According to r²SCAN, ordered Rb0.5K0.5WO3 (#225) has a volume of 12.3 Å³ per atom.
At the HSE level, Zn7AlGe7SbAs16 (#81) (no spin) shows a volume of 23.5 Å³ per atom.
According to r²SCAN+rVV10, BaYScSn2Se (#59) (no spin) has a volume of 28.5 Å³ per atom.
At the r²SCAN+U level, Li2NiO2 (P-3m1) shows a volume of 8.3 Å³ per atom. As measured, Li2NiO2 (Immm) has a volume of 9.39 Å³/atom (diffraction).
At the r²SCAN+rVV10 level, CuBC4N4 (#215) shows a volume of 15.5 Å³ per atom.
At the r²SCAN level, Cs5Cd4As2Te2Br3 (#123) shows a volume of 36.5 Å³ per atom.
At the r²SCAN level, PbSnF4 (#123) shows a volume of 16.9 Å³ per atom.
According to r²SCANh, Mg23PtN16 (#1) has a volume of 12.2 Å³ per atom.
At the r²SCAN level, MgPt2 (#227) shows a volume of 17.2 Å³ per atom.
At the r²SCAN level, CaCo4B (#191) shows a volume of 12.6 Å³ per atom.
At the DFT-LDA level, Hf2TaOs4In (#123) shows a volume of 16.1 Å³ per atom.
At the r²SCAN+U level, perovskite HoMnO3 shows a volume of 11.2 Å³ per atom. Experiment gives HoMnO3 (P63cm) a volume of 12.43 Å³/atom (diffraction).
According to r²SCAN+rVV10, GeAs2O7 (#5) has a volume of 11.5 Å³ per atom.
According to r²SCAN, PaMn2 (#63) has a volume of 17.6 Å³ per atom.
According to r²SCAN+rVV10, Al19O24 (R-3) has a volume of 9.1 Å³ per atom.
According to r²SCAN+rVV10, Ca3C16IBr (#160) has a volume of 13.8 Å³ per atom.
According to r²SCAN+D4, Fr5SbTe4 (#1) has a volume of 60.6 Å³ per atom.
At the r²SCAN level, Y2Hf3Ge4 (Pnma) shows a volume of 20.5 Å³ per atom.
At the r²SCAN level, Ca5Y4Ge10 (#38) shows a volume of 23.4 Å³ per atom.
At the r²SCAN level, LiMgScTeO6 (R3) shows a volume of 10.9 Å³ per atom.
At the r²SCAN level, K4Sc14S21 (C2/m) shows a volume of 22.7 Å³ per atom.
At the r²SCAN+rVV10 level, Ac3N2 (#166) shows a volume of 25.8 Å³ per atom.
According to r²SCAN, VW6Tl (#129) has a volume of 17.0 Å³ per atom.
At the r²SCANh level, NaLaMg4Zn12N12 (#149) shows a volume of 11.5 Å³ per atom.